## wurtzite CdTe (space group P63mc), (10-10) surface, 12.1 Å film
r2SCAN results
calculated bandgap: 1.67 eV
lab value: CdTe (P63mc): band gap = 1.47 eV (film, UV-Vis absorption)

## Sc4InGa (space group P-6m2, No. 187), (11-20) slab, 5.0 Å thick film
PBE results
calculated bandgap: 0.00 eV

## Ag3In (space group P-3m1), (10-10) surface, 10.4 Å film
PBEsol results
calculated bandgap: 0.00 eV

## Al3InP2As2 (space group P1, No. 1)
r2SCAN results
calculated bandgap: 1.81 eV

## Ga5PAs4 (space group R3m, No. 160), (11-20) slab, 4.0 Å thick film
HSE06+D3(BJ) results
calculated bandgap: 2.29 eV
lab value: bulk Ga5PAs4 (alloy, F-43m): band gap = 1.62 eV (300 K)

## WMoO5 (space group Amm2, No. 38), (0 1 0) slab, 7.5 Å thick film
vdW-DF2 results
calculated bandgap: 0.00 eV

## smithsonite (ZnCO3)
PBEsol+D3(BJ) results
calculated bandgap: 3.75 eV

## CaBGeP (space group P4/nmm, No. 129), (1 0 0) slab, 8.0 Å thick film
PBEsol results
calculated bandgap: 0.00 eV